Simulation summary

Experiment gives AuGa2 (Fm-3m) a volume of 18.57 Å³/atom (diffraction). DFT (LDA) gives cubic AuGa₂ in #225 a volume of 18.2 Å^3/atom.
PBE+U gives O3-LiVO₂ a volume of 9.2 Å^3/atom.
DFT-HSE06 predicts that hexagonal Laves phase ScOs₂ has a volume of 16.3 Å^3/atom.
BLYP gives tetragonal Ba₉SrTi₁₀O₃₀ in #75 (remark: it relaxed far from the starting structure) a volume of 14.4 Å^3/atom.
vdW-DF3-opt2 predicts that cubic perovskite CsCaCl3 in Pm-3m has a volume of 30.6 Å^3/atom.
As measured, Li2ZnGe (F-43m) has a volume of 14.28 Å³/atom (diffraction). DFT-r2SCAN predicts that cubic Li₂ZnGe in #216 has a volume of 14.2 Å^3/atom.
As measured, SrZrO3 (Pnma) has a volume of 13.79 Å³/atom (diffraction). SCAN predicts that orthorhombic SrZrO₃ in #62 has a volume of 13.8 Å^3/atom.
As measured, RbCl (Fm-3m) has a volume of 35.63 Å³/atom (diffraction). r2SCAN+D3 gives rock-salt RbCl a volume of 35.3 Å^3/atom.
When EuMg2Sb2 (P-3m1) is measured, the volume is 29.49 Å³/atom (diffraction). DFT-PBE gives trigonal EuMg₂Sb₂ in #164 a volume of 29.7 Å^3/atom.
Experiment gives AgInO2 (R-3m) a volume of 14.63 Å³/atom (diffraction). DFT-PBEsol predicts that delafossite AgInO2 in R-3m has a volume of 14.6 Å^3/atom.
DFT-PBE predicts that defect chalcopyrite HgGa₂Se₄ in #82 has a volume of 27.1 Å^3/atom.
When Rb(H2SeO3)(HSeO3) (P212121) is measured, the volume is 13.84 Å³/atom (diffraction). DFT-PBEsol predicts that orthorhombic Rb(H₂SeO₃)(HSeO₃) in #19 has a volume of 13.7 Å^3/atom.
r2SCAN0 predicts that LiSn2As2 in R-3m has a volume of 23.6 Å^3/atom.
Experiment gives PbBr2 (Pnma) a volume of 30.34 Å³/atom (diffraction). rVV10 gives cotunnite-type PbBr₂ a volume of 31.4 Å^3/atom.
When NaV2O4 (C2/c) is measured, the volume is 11.58 Å³/atom (293 K, diffraction). r2SCAN+D3 predicts that monoclinic NaV₂O₄ in #15 has a volume of 11.4 Å^3/atom.
DFT-r2SCAN predicts that orthorhombic Pd₂Al in #62 has a volume of 14.3 Å^3/atom.
Experimentally, PbO (P4/nmm) has a volume of 19.83 Å³/atom (295 K, diffraction). revPBE+D3 gives tetragonal PbO in #129 a volume of 19.9 Å^3/atom.
When TmIn3 (Pm-3m) is measured, the volume is 23.72 Å³/atom (diffraction). PET-OMat (a learned potential that was trained on PBE), at its own relaxed structure and not DFT's gives cubic TmIn₃ in #221 a volume of 24.8 Å^3/atom.
DFT (LDA) gives spinel HgCr₂S₄ a volume of 18.0 Å^3/atom.
As measured, CoTa2O6 (P42/mnm) has a volume of 11.43 Å³/atom (diffraction). DFT-r2SCAN gives trirutile CoTa₂O₆ a volume of 11.4 Å^3/atom.
As measured, Ba2SmInTe5 (Cmc21) has a volume of 35.76 Å³/atom (153 K, diffraction). revPBE gives orthorhombic Ba₂SmInTe₅ in #36 a volume of 39.2 Å^3/atom.
B3LYP gives antiperovskite MgNi₃C a volume of 11.1 Å^3/atom.
PBEsol, at 300 K with vibrations, on the crystal relaxed again in that gives L12 ScAl3 in Pm-3m a volume of 17.1 Å^3/atom.
In the lab, Ni (Fm-3m) shows a volume of 10.94 Å³/atom (diffraction). optB88-vdW predicts that γ-Ni has a volume of 10.8 Å^3/atom.
DFT-PBEsol gives perovskite BaZrS3 in Pnma a volume of 24.3 Å^3/atom.
Experimentally, DyAs (Fm-3m) has a volume of 24.14 Å³/atom (diffraction). r2SCAN+D3 gives rock-salt DyAs a volume of 24.0 Å^3/atom.
In experiments on KN3 (I4/mcm), the volume is 16.62 Å³/atom (diffraction). DFT-PBE gives tetragonal KN₃ a volume of 17.5 Å^3/atom.
In the lab, HoIr (Pm-3m) shows a volume of 19.36 Å³/atom (diffraction). DFT-PBE predicts that cubic HoIr in #221 has a volume of 19.8 Å^3/atom.
When ZnBr2 (I41/acd) is measured, the volume is 29.42 Å³/atom (diffraction). DFT-PBE predicts that tetragonal ZnBr₂ in #142 (remark: it relaxed far from the starting structure) has a volume of 36.8 Å^3/atom.
Experimentally, KMo3O9 (C2/m) has a volume of 13.59 Å³/atom (diffraction). r2SCANh gives red bronze KMo₃O₉ a volume of 13.7 Å^3/atom.
revPBE+D3 gives infinite-layer LaNiO₂ a volume of 12.9 Å^3/atom.
When TbScO3 (Pnma) is measured, the volume is 12.39 Å³/atom (diffraction). r2SCAN+D3 gives TbScO3 in Pnma a volume of 12.2 Å^3/atom.